First-principles data

r2SCAN+rVV10 run on GeNb3Te6 [Pnma, no. 62] finished: atomic volume = 26.6 Å³/atom
r2SCAN run on MgMnRuGa [F-43m] finished: atomic volume = 14.4 Å³/atom
r2SCAN run on CaY3Al8 [R3m, no. 160] finished: atomic volume = 20.4 Å³/atom
r2SCAN+U run on titanium trifluoride (TiF3) [C2/c, no. 15] finished: atomic volume = 13.8 Å³/atom [experimental value: TiF3 (R-3c): volume 14.53 Å³/atom (diffraction)]
r2SCAN+rVV10 run on In5Te3 [Cmcm] finished: atomic volume = 29.6 Å³/atom
r2SCAN+rVV10 run on Rb4K3O2I3 [Immm, no. 71] finished: atomic volume = 34.6 Å³/atom
r2SCAN run on AcC2 [I4/mmm, no. 139] finished: atomic volume = 19.0 Å³/atom
r2SCAN+rVV10 run on Tl2ZnBr4 [P21/m, no. 11] finished: atomic volume = 31.6 Å³/atom
r2SCAN run on SrPd2Ge [P63/mmc, no. 194] finished: atomic volume = 21.8 Å³/atom
r2SCAN+rVV10 run on NaLiIn2I4 [P2/m, no. 10] finished: atomic volume = 35.2 Å³/atom
r2SCAN run on Cu8Zn2Al [C2/m, no. 12] finished: atomic volume = 12.0 Å³/atom
r2SCAN run on LaCoNi [Imma] finished: atomic volume = 16.5 Å³/atom
r2SCAN+rVV10 run on BaYbMgAs2 [Cmc21, no. 36] finished: atomic volume = 27.3 Å³/atom
r2SCAN run on Na6Si2S7 [C2/c, no. 15] finished: atomic volume = 22.3 Å³/atom
r2SCAN run on Ti2Ni9Sb [P4/mmm, no. 123] finished: atomic volume = 11.8 Å³/atom
r2SCAN run on Sc12MgFe6 [Im-3, no. 204] finished: atomic volume = 20.1 Å³/atom